Within DFT (PBEsol), In2Al4AsSb5 (P3m1) is found to have a compression modulus of 51 GPa.
Within DFT (PBEsol), ZrSc3Mo6Cr2 (R3m, no. 160) (remark: without LO-TO splitting) is found to have a highest optical phonon frequency at Γ of 329 cm-1.
SrPb2SiCl2 (Immm, no. 71) was studied in r2SCAN+rVV10, where its E_f equals -1.0 eV atom⁻¹.
BaMg2In2 (I4/mmm, no. 139) was studied in r2SCAN meta-GGA, where its min. optical phonon freq. at Γ (imag. as negative) equals 69.49 cm-1.
Within HSE06 hybrid DFT, PdGa (Pm-3m, no. 221) is found to have an electronic DOS in a window of about ±0.2 eV centered on the Fermi energy of 0.293 states/eV per atom and a mean Fermi velocity ⟨vF⟩ of 10.39 10⁵ m/s.
CdHg2ZnTe4 (R3m) was studied in CAM-B3LYP+SOC, where its computed Eg^dir equals 2.365 eV.
baria (BaO) (P63/mmc, no. 194) was studied in r2SCAN meta-GGA (remark: without LO-TO splitting), where its highest optical phonon frequency at Γ equals 252 cm-1. In the lab, BaO (Fm-3m) shows a highest zone-centre phonon of 146 cm⁻¹ (infrared TO mode).
Within PBEsol+D3, Sr2Sb2O2S3 (C2/m, no. 12) is found to have an E_f of -1.8 eV atom⁻¹.
Within r2SCANh, AlIn3N2PAs (P1, no. 1) is found to have a V/N of 19 Å³/atom.
V8Au (I4/mmm, no. 139) was studied in HSE12, where its electronic DOS in a window of about ±0.2 eV centered on the Fermi energy equals 0.600 states/eV per atom.
Within DFT (PBEsol), Mo2IrNi (Pmmm, no. 47) (remark: without LO-TO splitting) is found to have a highest optical phonon frequency at Γ of 254 cm-1.
Ba2Hg (I4/mmm, no. 139) was studied in rev-vdW-DF2, where its computed electronic band gap equals 0.0 eV.
alpha-quartz SiO2 (P3221) was studied in DFT (PBEsol), where its min. optical phonon freq. at Γ (imag. as negative) equals 119.4 cm-1, its mean phonon thermal conductivity κph at a temperature of 300 K equals 5.277 W m-1 K-1, its lattice thermal conductivity κ⊥ (normal to c) at 300 K equals 4.159 W m-1 K-1, its phonon thermal conductivity along the c-axis at 300 K equals 7.512 W m-1 K-1 and its average κL at 300 K (isotopically pure) equals 5.287 W m-1 K-1. In experiments on it, the thermal conductivity is 9 W/(m K) (quartz), the thermal conductivity is 6.21 W/(m K) (single crystal, in the basal plane, 300 K, TPRC recommended value from compiled measurements) and the thermal conductivity is 11.1 W/(m K) (quartz, single crystal, along c, 311 K, natural mineral).
VTaC (R3m, no. 160) was studied in DFT-LDA, where its electronic DOS in a window of about ±0.2 eV centered on the Fermi energy equals 0.751 states/eV per atom and its mean Fermi velocity ⟨vF⟩ equals 2.848 10⁵ m/s.
Ti2TaMo3 (Cmmm) (+2% uniaxial strain along [100]) was studied in HSE06 hybrid DFT, where its min. optical phonon freq. at Γ (imag. as negative) equals 121.6 cm-1.
Within HSE06 hybrid DFT, rhombohedral double perovskite Ba2BiSbO6 ((0001) in-plane biaxial strain of -2%) is found to have a computed Eg^dir of 3.998 eV.
Within OFR2, CuPt3Al8 (Pm-3m, no. 221) is found to have an electronic DOS in a window of about ±0.4 eV centered on the Fermi energy of 0.379 states/eV per atom.
Within rev-vdW-DF2, hexagonal iron monogermanide (P6/mmm, no. 191) (uniaxial strain ∥ [1-100]: -1.2%) is found to have a magnetization M of 0.7 Bohr magnetons per atom. In experiments on unstrained FeGe (B20, P213), the saturation moment per atom is 0.5 μB (bulk, field-saturated helimagnet).
Within DFT (PBEsol), platinum (Pt) (uniaxial strain ∥ [111]: +3%) is found to have an in-plane ρλ product of 3.409 10⁻¹⁶ Ω m², a ρ × λ parallel to the c axis of 3.944 10⁻¹⁶ Ω m², an energy difference ΔE with respect to the unstrained lattice of 8.473 meV atom⁻¹ and a stress along the uniaxial loading direction (positive for tension) of 6.239 GPa.
Sn3PtS4Se2Te2 (Cm) was studied in DFT-LDA (remark: doubtful: it includes the strain energy of another functional's geometry), where its mixing enthalpy with respect to Pm Pt2S2SeTe and Pm Sn2S2SeTe equals -20.63 meV atom⁻¹.
Ti4CSb2P (P-3m1, no. 164) was studied in DFT-LDA, where its electronic DOS in a window of about ±0.2 eV centered on the Fermi energy equals 0.640 states/eV per atom.
Within DFT (PBEsol), zinc pyroarsenate (Zn2As2O7) (C2/m, no. 12) is found to have a min. optical phonon freq. at Γ (imag. as negative) of -94.19 cm-1.
Within DFT (PBEsol), TaNb3Ni2 (Amm2) is found to have an electronic DOS in a window of about ±0.4 eV centered on the Fermi energy of 0.850 states/eV per atom, an arithmetic mean of the Voigt and Reuss shear moduli of 67.23 GPa, a Young's modulus E in the Hill approximation of 181.7 GPa, a highest Gamma-point phonon wavenumber of the calculated cell of 256.0 cm-1, a mixing enthalpy with respect to Fmmm Ta2Ni and Fmmm Nb2Ni of -0.899 meV atom⁻¹ and a νH of 0.351.
ordered Sn0.25Si0.125Ge0.625 (Cm, no. 8) was studied in r2SCAN meta-GGA, where its highest Gamma-point phonon wavenumber of the calculated cell equals 358.1 cm-1 and its mixing enthalpy with respect to Imm2 SnSi3 and Imm2 SnGe3 equals 6.489 meV atom⁻¹.